Simulation summary

Calculations on the (001) surface of TiSiSe (space group P4/nmm) with r2SCAN+rVV10 yield a γ_surf of 0.32 J m⁻².
With VASP (PBEsol with hybrid band edges), we obtain for WS2 (dopant: Nb, doping density: 10^20.7/cm³, growth: 700 °C at anion share 0.7) (remark: in holes, at the solubility limit) a common logarithm of the doping limit per cubic centimetre of 19.49.
With r²SCAN, we obtain for NaLiZnS2 (space group P3m1) a formation energy of -1.26 eV atom⁻¹.
Calculations on CuAlTe2 (space group Pmc21) with HSE06 yield a calculated Eg (direct) of 1.75 eV. Measurements on CuAlTe2 (I-42d) find a band gap of 2.06 eV.
Calculations on the (001) surface of Rh3Te8 (space group P2/m) with RPBE yield a RPBE-calculated hydrogen adsorption energy ΔE_H* of 0.36 eV, a *CO adsorption energy ΔE from RPBE of -0.01 eV and a H adsorption energy minus CO adsorption energy (RPBE) of 0.38 eV.
Calculations on the (001) surface plane of Ni3Sb (space group Pmmn) with learned potential, on a structure that it relaxed and DFT didn't yield a hydrogen adatom adsorption energy Ead predicted by an ML potential on its own relaxed structure of -0.68 eV, a nitrogen adatom adsorption energy Ead predicted by an ML potential on its own relaxed structure of 0.22 eV and a ΔE_ads(H*) − ΔE_ads(N*) (MLFF energies, MLFF-optimised structures) of -0.90 eV.
With r²SCAN, we obtain for Cu3Au-type InLa3 a volume per atom of 32.8 Å³ per atom. Experimentally, it has a volume of 32.88 Å³/atom (diffraction).
Calculations on Y2RuAl (space group Fm-3m) with r²SCAN yield a density of 5.90 g/cm3, a ΔE vs. competing phases of 144 meV per atom, an atomisation energy per atom of 4.91 eV atom⁻¹ and an electronic DOS g(EF) of 0.51 per eV per atom.
Calculations on rhombohedral AlSmO3 with HSE06 (remark: 4f levels left out) yield a calculated Eg (direct) of 6.33 eV.
Calculations on AlSr2H4I3 (space group P21) with r²SCAN yield a magnetic moment of 0.00 μ_B/atom.
With r²SCAN, we obtain for RhTh3 (space group Cmcm) a calculated bandgap of 0.00 eV.
With PBE, we obtain for the (0001) surface plane of Y5La4Ba (space group P-6m2) a γ_surf of 0.38 J m⁻².
With VASP (HSE06 on PBE+U geometries), we obtain for a 10 nm film of Ga21In15N36 doped with carbon a trap energy measured from the top of the valence band of 0.7872 eV, a base-10 logarithm of the SRH lifetime τ_SRH of -6.49 s and a log₁₀ IQE at 10 A/cm² of 1.84 %.
With r²SCAN, we obtain for the (112) surface plane of AgPd2Ca2 (space group Immm) a workfunction of 3.26 eV.
With r²SCAN, we obtain for Al2Sr3Li3P2 (space group R3m) a maximum on-site magnetic moment of 0.06 Bohr magnetons, a saturation magnetic polarisation Js of 0.03 T, a modulus of the electron spin polarization P(EF) of 31 % and a ferromagnetic stabilization energy relative to the lowest competing magnetic order of 5.6 meV per magnetic atom.
With our DFT code (PBEsol), we obtain for Si: the Si(001) surface with 4 O added, structure e2a0dd an E − E_start of -2.11 eV.
With VASP (PBE-D3), we obtain for AFI-structured SiO2 at a temperature of 270 K and a pressure of 2 bar (Xe, single gas) a heat of adsorption of 26.1 kJ/mol and a guest diffusion barrier of 1.10 RT.
Calculations on TlSbO3 (space group Fd-3m) with HSE06 yield a calculated bandgap of 0.67 eV.
With r²SCAN, we obtain for MgO2 (space group Pa-3) an elastic shear modulus of 94 GPa and a tensile modulus of 231 GPa.
Calculations on K2Pd3Ge (space group R-3m) with r²SCAN yield a magnetic moment of 0.00 μ_B/atom.
With HSE06, we obtain for Pb3(AsO4)2 (space group C2) a calculated bandgap of 4.76 eV.
Calculations on Ni4GeSi (space group Pmn21) with r²SCAN yield a magnetic moment of 0.00 μ_B/atom.
With PBEsol, we obtain for Ca3PBrCl2 (space group P4/mmm) a volume per atom of 26.2 Å³ per atom.
With learned potential, on a structure that it relaxed and DFT didn't, we obtain for the (301) surface plane of Cu8Pt (space group I4/mmm) a hydrogen adatom adsorption energy Ead predicted by an ML potential on its own relaxed structure of -0.34 eV, an E_ads(CH3) from MLIP relaxation of 0.64 eV and a MLP-predicted Ead of H minus that of CH3 on the MLP-relaxed structure of -0.98 eV.
With r²SCAN, we obtain for Al2MgO4 spinel a density of 3.58 g/cm3, a ΔE vs. competing phases of -41 meV per atom and an atomisation energy per atom of 6.15 eV atom⁻¹. Experimentally, it has a density of 3.58 g/cm³ (spinel, transparent ceramic) and a cohesive energy of 6.101 eV per atom.
With r²SCAN, we obtain for the (01-12) surface plane of Pd3Te2 (space group R32) a γ_surf of 0.62 J m⁻².
Calculations on zinc-blende ZnTe with HSE06+D3 yield a volume per atom of 27.6 Å³ per atom. Experiment gives it a volume of 28.22 Å³/atom (diffraction).
Calculations on ZnBa2Cl6 (space group P21) with r2SCAN+U, scaled to measurement yield a r²SCAN+U emission energy Eem of Mn²⁺ of 1.87 eV.
Calculations on the (001) surface plane of IrRu3Ca2Si4 (space group P42/mcm) with r²SCAN yield a γ_surf of 1.17 J m⁻².
Calculations on ZnRuTh (space group Pnma) with PBEsol yield a density of 11.52 g/cm3 and an electronic DOS g(EF) of 0.51 per eV per atom.
With r2SCAN, with faces that a learned potential relaxed and DFT didn't, we obtain for Mo2Ga2C (space group P63/mmc) an E_f (5 nm NP, from slabs relaxed by MLIP, not DFT) of 0.091 eV atom⁻¹.
With r²SCAN, we obtain for AuPd2Sc3Sm3 (space group P-62m) (remark: 4f levels left out) a calculated bandgap of 0.00 eV.